Calculated properties

## GeS, atomically thin sheet, strained +1% along both in-plane axes
GGA-PBE results
remark: without LO-TO splitting
highest zone-center phonon frequency: 337 cm⁻¹

## InAlPSb in P3m1, +0.75% biaxial strain in the (11-20) plane
GGA-PBEsol results
remark: without LO-TO splitting
highest zone-center phonon frequency: 396 cm⁻¹

## WTe2, atomically thin sheet, strained -0.8% along both in-plane axes
CHGNet 0.3.0 (machine-learned potential) results
remark: without LO-TO splitting
highest zone-center phonon frequency: 199 cm⁻¹

## NiO in P4/nmm
rev-vdW-DF2 results
remark: without LO-TO splitting
highest zone-center phonon frequency: 607 cm⁻¹
measured: NiO (R-3m): highest zone-centre phonon = 398.6 cm⁻¹ (295 K, infrared reflectivity)

## wurtzite InSb, under an applied pressure of 0.5 GPa
MACE-MPA-0 (machine-learned potential) results
remark: without LO-TO splitting
highest zone-center phonon frequency: 176 cm⁻¹
measured: InSb (zincblende, F-43m) at ambient pressure: highest zone-centre phonon = 179.6 cm⁻¹ (300 K, polarized micro-Raman)

## ZnSiN2 in R-3m
PBE+D3(BJ) results
remark: without LO-TO splitting
highest zone-center phonon frequency: 735 cm⁻¹

## A15 Ta3Si
r²SCAN results
remark: without LO-TO splitting
highest zone-center phonon frequency: 264 cm⁻¹

## NbW2Mo in P4mm
PET-OMat-S (machine-learned potential) results
remark: without LO-TO splitting
highest zone-center phonon frequency: 251 cm⁻¹

## ordered Sn0.125Ge0.125Si0.75 in R3m
DFT-LDA results
remark: without LO-TO splitting
highest zone-center phonon frequency: 479 cm⁻¹

## ordered MgSe0.8Te0.2 in I-4m2
PET-MAD-S 1.6 (machine-learned potential) results
remark: without LO-TO splitting
highest zone-center phonon frequency: 326 cm⁻¹

## Lu2Sc2Si3 in P-6m2
PET-OMAD-S (machine-learned potential) results
remark: without LO-TO splitting
highest zone-center phonon frequency: 362 cm⁻¹

## CsCl-type ScRu
GGA-PBE results
remark: without LO-TO splitting
highest zone-center phonon frequency: 210 cm⁻¹

## Al2CO in R3m
GGA-PBE results
remark: without LO-TO splitting
highest zone-center phonon frequency: 759 cm⁻¹

## ordered Ir3Li3ZnSn0.5Ge0.5 in Fmm2
PET-OMat-S (machine-learned potential) results
remark: without LO-TO splitting
highest zone-center phonon frequency: 470 cm⁻¹

## MgAgZn2 in Fm-3m, at 8 GPa
PET-MAD-S 1.6 (machine-learned potential) results
remark: without LO-TO splitting
highest zone-center phonon frequency: 291 cm⁻¹

## Sn2GeC2 in Imm2
DFT-LDA results
remark: without LO-TO splitting
highest zone-center phonon frequency: 841 cm⁻¹

## LiRh2As in Fm-3m, under an applied pressure of 3 GPa
optB88-vdW results
remark: without LO-TO splitting
highest zone-center phonon frequency: 426 cm⁻¹

## IrAl2 in P4/mmm, uniaxial [110] strain of +1.5%
GGA-PBEsol results
remark: without LO-TO splitting
highest zone-center phonon frequency: 382 cm⁻¹

## InScAsCl in R3m, at 2 GPa
r²SCAN+rVV10 results
remark: without LO-TO splitting
highest zone-center phonon frequency: 382 cm⁻¹

## CdHgMg2Se4 in Pmm2, +1.5% shear strain between [010] and [100]
PET-OMAD-S (machine-learned potential) results
remark: without LO-TO splitting
highest zone-center phonon frequency: 276 cm⁻¹

## NbMo3Si3Ge in Pm
PET-OMat-S (machine-learned potential) results
remark: without LO-TO splitting
highest zone-center phonon frequency: 417 cm⁻¹

## MnCoPtNi in Pmmm
PET-OMat-S (machine-learned potential) results
remark: without LO-TO splitting
highest zone-center phonon frequency: 244 cm⁻¹

## HfNbO4 in R-3m
MACE-MPA-0 (machine-learned potential) results
remark: without LO-TO splitting
highest zone-center phonon frequency: 532 cm⁻¹

## Pt5NiGe2Si in Pm
MACE-MPA-0 (machine-learned potential) results
remark: without LO-TO splitting
highest zone-center phonon frequency: 373 cm⁻¹